At the r2SCAN+D3(BJ)-ATM+SOC level, monoclinic Cs3K3H4F2 (C2, No. 5) shows a calculated VBM–CBM gap of 3.39 eV.
At the hybrid DFT (HSE06) level, sinoite (disilicon dinitride oxide) (strained +3.6% in shear between [100] and [001]) shows a calculated minimum vertical band gap of 6.598 eV, an E_strained − E_unstrained of 3.101 meV per atom and a σ_shear of 2.321 GPa.
At the GW (G0W0 from r2SCAN) level, InAlAs2 (P3m1) (-1% biaxial strain in the (11-20) plane) shows a calculated VBM–CBM gap of 1.62 eV.
According to r2SCAN+rVV10, orthorhombic ZrWTi2Si4 (Pmmm, No. 47) (remark: doubtful: it includes the strain energy of another functional's geometry) has a formation enthalpy of -0.34 eV/atom.
According to hybrid DFT (HSE06), cubic ZrCo2Al (Pm-3m, No. 221) has a net magnetic moment μ of 0.39 Bohr magnetons per atom. In experiments on ZrCo2Al (L2_1, Fm-3m), the saturation moment per atom is 0.152 μB.
At the r2SCAN+rVV10 level, rhombohedral SnGeSeTe (R3m, No. 160) (uniaxially strained by +3% along [0001]) shows an a of 4.163 Å, a unit-cell parameter c of 44.38 Å, a density of 5.952 g/cc, a mean nearest-neighbor separation of 2.825 Å, a shortest Te–X distance (X in the first shell) of 2.822 Å and a d_max from Te to its first coordination shell of 3.393 Å.
At the DFT (r2SCAN) level, Si2C3 (C2/m) shows a strong-absorption edge at α = 10 × 10⁴ cm⁻¹ of 2.763 eV, a reflectance R at λ = 589 nm of 30.40 %, a real refractive index (589 nm) of 3.456, a k (589 nm) of 0.070, a real refractive index (193 nm) of 3.170 and a k (193 nm) of 2.018.
According to PET-OMat-S (machine-learned potential), triclinic Mg2CdAs2O8 (P-1, No. 2) (remark: without LO-TO splitting) has an ω_max(Γ) of 823 1/cm.
At the PET-OMat-S (machine-learned potential) level, TaMnNi2 (P4/mmm) shows a formation enthalpy of -0.23 eV/atom.
According to DFT-PBEsol, tetragonal HgAl2Po4 (I-4, No. 82) (+1% (001) biaxial strain) has a cell volume per atom of 34.6 Å³/atom.
At the PET-OMat-S (machine-learned potential) level, orthorhombic BaYb2NiO5 (Immm, No. 71) (uniaxially strained by +1.5% along [001]) shows a cell volume per atom of 13.6 Å³/atom. As measured, unstrained BaYb2NiO5 (Immm) has a volume of 13.11 Å³/atom (diffraction).
At the DFT-PBEsol level, TiPt7 (I4/mmm) (-0.5% biaxial strain in the (001) plane) shows a density of states N(E) averaged over approximately EF ± 0.2 eV of 0.932 states/eV per atom, an E_strained − E_unstrained of 1.134 meV per atom and an average in-plane stress (σxx + σyy)/2 (tensile > 0) of -1.816 GPa.
According to DFT-PBEsol, rhombohedral Ru2PtAl4 (R-3m, No. 166) has an elastic constant C33 of 253.7 GPa, an elastic constant C44 of 54.08 GPa, an isotropic Poisson ratio (VRH) of 0.324, a polycrystalline longitudinal sound velocity of 5.731 km/s, a transverse sound velocity vt of the polycrystalline aggregate of 2.925 km/s and a ΘD (elastic) of 398.2 K.
According to DFT (r2SCAN), tetragonal CrRuIr2 (P4/mmm, No. 123) (remark: doubtful) has an elastic constant C12 of 174.8 GPa, an elastic constant C13 of 191.3 GPa, an elastic constant C33 of 479.7 GPa, an elastic constant C44 of 243.6 GPa, a largest single-site spin moment (m_max) of 2.549 Bohr magnetons and an isotropic Poisson ratio (VRH) of 0.216.
At the DFT (r2SCAN) level, tetragonal IrRhPb4 (P4/mmm, No. 123) shows a density of 12.81 g/cc, a mean nearest-neighbor separation of 2.869 Å, an a of 4.683 Å, a unit-cell parameter c of 6.645 Å and an average distance from the Pb site to its 4 nearest neighbors of 2.871 Å.
At the N12 level, orthorhombic LaLu5IrSe2 (Amm2, No. 38) shows a calculated VBM–CBM gap of 0.00 eV.
According to r2SCAN+rVV10, orthorhombic tantalum ditelluride (Fmm2, No. 42) has a density of states N(E) averaged over approximately EF ± 0.2 eV of 0.844 states/eV per atom and a Fermi-surface average of vF of 2.849 10⁵ m/s.
According to PET-OMat-S (machine-learned potential), rhombohedral Fe3IrSi4 (R3, No. 146) has a Voigt–Reuss–Hill shear modulus of 107.0 GPa, an E_VRH of 272.7 GPa, an elastic constant C11 of 347.6 GPa, an elastic constant C12 of 129.6 GPa, an elastic constant C13 of 114.4 GPa and an elastic constant C33 of 402.0 GPa.
At the MACE-MPA-0 (machine-learned potential) level, rhombohedral lanthanum ferrite (R-3c, No. 167) shows a cell volume per atom of 12.5 Å³/atom. As measured, LaFeO3 (Pnma) has a volume of 12.14 Å³/atom (275 K, diffraction).
At the HSE12s level, quaternary Heusler CrFeCoGe (F-43m, No. 216) (+0.8% (001) biaxial strain) shows a calculated VBM–CBM gap of 0.00 eV.
At the hybrid DFT (HSE06) level, orthorhombic BaCaTi2O6 (Pmm2, No. 25) (+1.2% (100) biaxial strain) shows a d_max from Ca to its first coordination shell of 2.967 Å.
According to DFT-PBEsol, cubic Sr6AlInO2 (Fm-3m, No. 225) has a cell volume per atom of 27.1 Å³/atom.
At the rVV10 level, monoclinic Mg4Se2I3Br (Cm, No. 8) shows a cell volume per atom of 28.0 Å³/atom.
According to hybrid DFT (HSE06), MoRh3Al2 (P4/mmm) (-1.5% uniaxial strain along [001]) has a calculated VBM–CBM gap of 0.00 eV.